DFT results

TaTiSi2 in No. 166, +2% (0001) biaxial strain | GGA-PBE | lattice constant a: 3.674 Å | lattice constant c: 17.32 Å | density: 7.011 g/cm³ | mean distance to the nearest neighbour: 2.557 Å | shortest distance from Ta to its first shell of neighbours: 2.584 Å | longest distance from Ta to its first shell of neighbours: 2.584 Å
cubic HgF2, using the CdF2 cell parameters | PET-OMAD-S (machine-learned potential) | bulk modulus: 162 GPa; vs expt.: HgF2 (Fm-3m): bulk modulus 94.4 GPa (powder, high-pressure X-ray diffraction)